Computed values

When Cr₂GaB (P6₃/mmc, #194) is calculated with HSE06, the cell volume per atom is 11.1 A^3/atom.
We ran HSE06 on LaRuSi₃ (I4mm, #107) (remark: without LO-TO splitting) and found that its ω_max(Γ) is 392 cm⁻¹.
When Hf2SSe3 (P-1) is calculated with r2SCAN+rVV10 (remark: doubtful), the CBM effective mass is 0.43 mₑ.
We ran PBEsol on MgGeN2 (R-3m) (-0.5% uniaxial strain along [11-20]) and found that its mean transverse strain ε_trans is 0.095 %.
We ran B1WC on Sr₂SeH₂ (I4/mmm, #139) and found that its calculated direct band gap is 3.312 eV.
We ran HSE06 on BaNiO₂ (Cmcm, #63) (+1.2% [001]/[010] shear strain) (remark: without LO-TO splitting) and found that its ω_max(Γ) is 611 cm⁻¹.
When TiSi₃C₄ (P3m1, #156) (+2.4% [11̄00] uniaxial strain, lateral dimensions fixed) is calculated with GAM, the strain-induced change in total energy is 7.597 meV atom⁻¹ and the σ_uniaxial (tensile > 0) is 9.551 GPa.
When LuInSb₂O₈ (Cm, #8) is calculated with PBEsol, the wavenumber of the lowest-lying optical phonon at the Brillouin zone centre (negative if imaginary) is 74.79 cm⁻¹, the ε∞ (isotropic average) is 4.070 and the directionally averaged long-wavelength refractive index is 2.017.
We ran PET-OMAD-S (machine-learned potential) on Na₃AlP₂ (Ibam, #72) and found that its wavenumber of the lowest-lying optical phonon at the Brillouin zone centre (negative if imaginary) is 57.13 cm⁻¹.
We ran HSE06 on Nb₂Ru (P3̄m1, #164) (at the lattice parameters of Hf₂Ru) and found that its wavenumber of the lowest-lying optical phonon at the Brillouin zone centre (negative if imaginary) is 119.3 cm⁻¹.
We ran DD-PBE0 on chalcopyrite AgAlS₂ and found that its calculated direct band gap is 3.238 eV. In experiments on AgAlS2 (I-42d), the band gap is 3.13 eV (chalcopyrite).
We ran HISS+SOC on Al₂Se₂ClBr (Cm, #8) (at the lattice parameters of Al₂Te₂ClBr) and found that its calculated bandgap energy is 4.19 eV.
We ran HSE06 on Mg₅CdS₆ (C2/m, #12) and found that its calculated direct band gap is 3.083 eV.
We ran rVV10 on Be4Te3S (Pm) and found that its bulk elastic modulus is 31 GPa.
We ran r2SCAN on InY₂AlN₄ (I4̄, #82) and found that its cell volume per atom is 15.3 A^3/atom.
When RhPdCuAl (F4̄3m, #216) (under 12 GPa pressure) is calculated with SOGGA (remark: without LO-TO splitting), the ω_max(Γ) is 332 cm⁻¹.
We ran r2SCAN on SrInSn (P6₃mc, #186) and found that its ρ is 5.832 g/cm³, its mean nearest-neighbour distance is 3.200 Å, its lattice parameter along the a axis is 5.258 Å, its cell length c is 7.638 Å and its avg. NN distance at the In site (10 neighbors) is 3.412 Å.
We ran PBEsol on HfTiN2O (I4mm) (-1.6% biaxial strain in the (110) plane) (remark: doubtful) and found that its ε(0) is 23.9.
When Ga₃Al₂BN₆ (P3m1, #156) is calculated with PBEsol, the elastic stiffness c13 is 94.14 GPa, the elastic stiffness c33 is 479.8 GPa, the elastic stiffness c44 is 94.41 GPa, the Hill-averaged Poisson ratio is 0.348, the empirically estimated Vickers hardness is 10.54 GPa and the longitudinal wave velocity of the polycrystalline aggregate is 7.852 km/s.
We ran r2SCAN0 on Mg₃BN₃ (P4/mmm, #123) and found that its cell volume per atom is 10.5 A^3/atom. Experiment gives Mg3BN3 (P63/mmc) a volume of 12.46 Å³/atom (diffraction).
When PtTe₂ (P3̄m1, #164) (-2.4% biaxial strain parallel to (0001)) is calculated with PBEsol+SOC (remark: doubtful: it relaxed to a cell whose proportions differ from the given one's by over 8%), the cell volume per atom is 24.0 A^3/atom. In the lab, unstrained PtTe2 (P-3m1) shows a volume of 24.43 Å³/atom (diffraction).
When Mo₆PtAg (Pm3̄, #200) is calculated with SCAN+rVV10, the calculated bandgap energy is 0.00 eV.
We ran PBEsol on MgNi2Si2 (I4/mmm) and found that its formation energy from the elements is -0.45 eV per atom.
When Hf₂ZrS₂Se₄ (C2/m, #12) (-1% biaxial strain parallel to (001)) is calculated with DD-RSH-CAM, the calculated bandgap energy is 1.26 eV.
When TiGeSi (C2/m) is calculated with SCAN, the DOS within ~0.2 eV of EF is 0.482 states/eV per atom.
We ran LDA on MgGeAsP (I212121) and found that its formation energy from the elements is -0.26 eV per atom.
We ran LDA on VTiSi (I4/mmm) (remark: doubtful: it includes the strain energy of another functional's geometry) and found that its formation energy from the elements is -0.44 eV per atom.
When LaCuO₂ (P6₃/mmc, #194) is calculated with PBEsol, the CBM effective mass is 0.83 mₑ.
We ran PET-MAD-S 1.6 (machine-learned potential) on CdTl₄Sb₄S (R3m, #160) and found that its wavenumber of the lowest-lying optical phonon at the Brillouin zone centre (negative if imaginary) is 17.98 cm⁻¹.
When ordered HgS₀.₅Se₀.₅ (I4₁/amd, #141) (under 2 GPa pressure) is calculated with r2SCAN, the cell volume per atom is 21.7 A^3/atom.
When NbZr2CN2 (I4mm) is calculated with PBEsol (remark: without LO-TO splitting), the ω_max(Γ) is 602 cm⁻¹.
When VNO5 (P4/nmm) is calculated with PBEsol+U+D3(BJ)-ATM, the cell volume per atom is 10.2 A^3/atom.